We ran r2SCAN+rVV10 on Sn₃As₄ (space group #215) (at 300 K) and found that its upper cut-off frequency enclosing 50% of the integrated spectral thermal conductivity κ(ω) for 100 nm grains is 51 cm-1 and its upper cut-off frequency enclosing 90% of the integrated spectral thermal conductivity κ(ω) for 100 nm grains is 114 cm-1.
When CoTiO₃ (space group #148) is calculated with HSE06, the high-frequency dielectric constant is 5.16, the refractive index is 2.27, the birefringence Δn is 0.173, the R (below Eg) is 0.151 and the electronic polarizability αe is 7.18 Å³ per formula unit. Experimentally, it has an electronic permittivity of 4.08 (ilmenite, single crystal, along c, 300 K, far-infrared reflectivity fit).
We ran r2SCAN+U on Mn₂VSbO₆ (space group #14) (at 600 K) and found that its a-axis phonon thermal conductivity κph is 2.7 W/(m K), its κ_lat (b axis) is 2.7 W/(m K) and its c-axis phonon thermal conductivity kph is 2.6 W/(m K).
We ran HSE06 + SOC on free carriers (electrons) in YZrF₇ (space group #4) and found that its maximum power factor divided by relaxation time at 300 K is 9.0 ×10¹⁰ W/(m K² s), its maximum power factor divided by relaxation time at 600 K is 11 ×10¹⁰ W/(m K² s) and its maximum power factor divided by relaxation time at 900 K is 9.9 ×10¹⁰ W/(m K² s).
When Ca₁₀(PO₄)₆Se (space group #147) is calculated with r2SCAN, the wavenumber shift per unit pressure of the highest-lying mode is 5.5 cm-1/GPa, the mode gamma of the highest-energy phonon is 0.43, the lowest mode Grüneisen constant from 50 cm-1 upwards is -0.2 and the B is 88 GPa.
When La₂OSeF₂ (space group #176) is calculated with r2SCAN, the u_rms of F along c at 298 K is 0.094 Å and the rms thermal displacement of F atoms normal to the c axis at 298 K is 0.100 Å.
We ran r2SCAN on ZnBeSi₂N₄ (space group #82) and found that its εs is 8.9.
When NdP₅ (space group #11) (at 300 K) is calculated with r2SCAN, the frequency at 50% cumulative lattice thermal conductivity is 53 cm-1 and the frequency at 90% cumulative lattice thermal conductivity is 133 cm-1.